Calculated properties

As measured, the (110) surface of AsGa (F-43m) has an ionisation energy of 5.56 eV (single crystal, (110) face, cleaved surface, photoelectric yield). ZB AsGa(110) (film thickness 4.1 Å) was studied in MS2, where its valence band maximum below the vacuum level equals 5.42 eV.

Within HSE06 hybrid DFT, a sheet of ordered WTe1.5S0.5 (remark: doubtful) is found to have an electron affinity χ of 3.21 eV.

Within r2SCAN meta-GGA, a Pb_In center in tetragonal InTe2Tl (25% Pb doping) is found to have an a of 8.637 Å, a cell parameter along the c axis of 7.374 Å, an average distance from the dopant site to its 4 nearest neighbors of 3.015 Å and a per-atom volume change ΔV/V0 of 0.789 %.

Cd3Ir3LaTh2 (Amm2, no. 38) was studied in r2SCAN meta-GGA, where its E_form equals -0.65 eV per atom.

HfN6Ti3Zr2 (C2/m, no. 12) was studied in DFT (PBEsol), where its E_form equals -1.92 eV per atom.

Within DFT (PBE), BeSe2Zn(110) (I-42d, no. 122) (film thickness 5.8 Å) is found to have a valence band maximum below the vacuum level of 5.96 eV.

Within DFT-LDA, Al2InSb3(11-20) (P3m1, no. 156) (film thickness 4.4 Å) is found to have a mean nearest-neighbour (NN) spacing of 2.623 Å, a slab thickness between the outermost nuclei of 3.023 Å and a minimum interatomic distance of 2.591 Å.

CHf4N (Cmmm, no. 65) was studied in SevenNet-l3i5 (machine-learned potential), where its cell volume per atom equals 15.9 Å³/atom.

Experiment gives PY (Fm-3m) a volume of 22.69 Å³/atom (diffraction). PY (Fm-3m, no. 225) was studied in DFT (PBEsol), where its cell volume per atom equals 22.0 Å³/atom.

The (111) surface of NiSi2 (Fm-3m) (9.4 Å film) was studied in PET-OMat-S (machine-learned potential), where its E_surf equals 1.12 J/m^2.

Within PET-OMat-S (machine-learned potential), Br2Cl6Li6V (Fm-3m, no. 225) is found to have a compression modulus of 24 GPa.

SiZr2(101) (I4/mcm, no. 140) (film thickness 4.1 Å) was studied in AM05, where its mean density of states in a window of roughly ±0.2 eV centred on EF equals 1.044 states/eV per atom.